{"compound": "AlGa₄As₅", "space_group": "I4̄, #82", "method": "PBEsol", "volume per atom [A^3/atom]": 22.7}
{"compound": "Zn₃InAlO₆", "space_group": "R3m, #160", "system": "biaxial ε∥ = +1%, (0001) plane", "method": "r2SCAN", "volume per atom [A^3/atom]": 11.6}
{"compound": "TaSi₂C₃", "space_group": "P3m1, #156", "method": "rev-vdW-DF2", "volume per atom [A^3/atom]": 11.2}
{"compound": "Na₂Li₃MnO₄", "space_group": "Aea2, #41", "method": "PBE+U", "volume per atom [A^3/atom]": 11.9}
{"compound": "B₆N₅P", "space_group": "R32, #155", "system": "at p = 4 GPa", "method": "rev-vdW-DF2", "volume per atom [A^3/atom]": 9.4}
{"compound": "Ga2Al2PAs3", "space_group": "Cm", "method": "PBE+D4", "volume per atom [A^3/atom]": 22.2}
{"compound": "cubic LaTiO₃", "space_group": "Pm3̄m, #221", "system": "biaxial ε∥ = -2.4%, (001) plane", "method": "WC", "volume per atom [A^3/atom]": 11.7, "measured": "unstrained LaTiO3 (Pm-3m): volume = 12.05 Å³/atom (diffraction)"}
{"compound": "Cu₂Mn₂PAs", "space_group": "P4mm, #99", "method": "PET-OMat-S (machine-learned potential)", "volume per atom [A^3/atom]": 13.1}
{"compound": "Ba₃S₂Se", "space_group": "P6̄m2, #187", "method": "PBEsol", "volume per atom [A^3/atom]": 32.7}
{"compound": "Zn₅S₄Se", "space_group": "R3m, #160", "system": "at p = 6 GPa", "method": "Stillinger-Weber (force field)", "volume per atom [A^3/atom]": 19.3}
{"compound": "TiNbC₂", "space_group": "P4/mmm, #123", "method": "PBE", "volume per atom [A^3/atom]": 10.8}
{"compound": "Ba2ZrTiO6", "space_group": "P4/mmm", "system": "+2% biaxial strain in the (110) plane", "method": "rigid-ion Morse (force field)", "volume per atom [A^3/atom]": 14.2}
{"compound": "InLiO", "space_group": "P4/mmm", "system": "-1.5% biaxial strain in the (001) plane", "method": "LDA", "volume per atom [A^3/atom]": 12.3}
{"compound": "VBrCl", "space_group": "Cm, #8", "system": "at p = 0.5 GPa", "method": "PBE+D3(BJ)", "volume per atom [A^3/atom]": 21.8}
{"compound": "rock-salt CsCl", "system": "at p = 6 GPa", "method": "PET-OMat-S (machine-learned potential)", "volume per atom [A^3/atom]": 34.4, "measured": "CsCl (Fm-3m) at ambient pressure: volume = 43.24 Å³/atom (diffraction)"}
{"compound": "Sr2ScNbO6", "space_group": "Amm2", "system": "+1.5% biaxial strain in the (010) plane", "method": "WC", "volume per atom [A^3/atom]": 13.5}
{"compound": "CsCl-type CoGa", "method": "PET-OMat-S (machine-learned potential)", "volume per atom [A^3/atom]": 12.0, "measured": "volume = 11.98 Å³/atom (diffraction)"}
{"compound": "InGa₃N₂As₂", "space_group": "Pm, #6", "system": "at p = 4 GPa", "method": "PBE", "volume per atom [A^3/atom]": 17.7}
{"compound": "ZrSnS₃Se", "space_group": "P3m1, #156", "system": "-0.75% uniaxial strain parallel to [11̄00]", "method": "PET-OMat-S+D3(BJ) (machine-learned potential)", "volume per atom [A^3/atom]": 22.7}
{"compound": "SnGeSe₂", "space_group": "Pmc2₁, #26", "method": "r2SCAN+rVV10", "volume per atom [A^3/atom]": 25.4}
{"compound": "Cs4SnPBr3", "space_group": "P-6m2", "method": "PBE", "volume per atom [A^3/atom]": 52.1}
{"compound": "Ni₂InBi", "space_group": "Immm, #71", "method": "MACE-MPA-0 (machine-learned potential)", "volume per atom [A^3/atom]": 18.0}
{"compound": "cubic perovskite SrNbO₃", "method": "LDA", "volume per atom [A^3/atom]": 12.8, "measured": "SrNbO3 (Pnma): volume = 13.07 Å³/atom (diffraction)"}
{"compound": "NaBe₂BO₃F₂", "space_group": "R32, #155", "system": "at p = 5 GPa", "method": "PET-OMat-S (machine-learned potential)", "volume per atom [A^3/atom]": 9.1, "measured": "NaBe2BO3F2 (C2) at ambient pressure: volume = 10.66 Å³/atom (diffraction)"}
{"compound": "HfGe₂SiO₈", "space_group": "Cmm2, #35", "method": "LDA", "volume per atom [A^3/atom]": 9.5}
{"compound": "Cu₂InGaO₄", "space_group": "P3̄m1, #164", "method": "rev-vdW-DF2+U", "volume per atom [A^3/atom]": 12.5}
{"compound": "Sr₂HfRuO₆", "space_group": "P4/mmm, #123", "system": "biaxial ε∥ = -1.5%, (110) plane", "method": "SevenNet-l3i5 (machine-learned potential)", "volume per atom [A^3/atom]": 13.1}
{"compound": "PbZnSe₂", "space_group": "R3̄m, #166", "system": "at p = 1 GPa", "method": "r2SCAN", "volume per atom [A^3/atom]": 23.4}
{"compound": "coccinite (HgI₂)", "method": "r2SCAN+D3(BJ)", "volume per atom [A^3/atom]": 40.9, "measured": "volume = 39.46 Å³/atom (diffraction)"}
{"compound": "rhombohedral GaLaO₃", "system": "biaxial ε∥ = +1.2%, (0001) plane", "method": "PBE", "volume per atom [A^3/atom]": 12.4, "measured": "unstrained GaLaO3 (R-3c): volume = 11.91 Å³/atom (diffraction)"}
{"compound": "Cu3Au-type Pt₃Mn", "method": "r2SCAN", "volume per atom [A^3/atom]": 14.9, "measured": "volume = 14.83 Å³/atom (diffraction)"}
{"compound": "NbP", "space_group": "I4₁md, #109", "system": "biaxial ε∥ = +0.5%, (001) plane", "method": "PET-OMat-S (machine-learned potential)", "volume per atom [A^3/atom]": 16.3}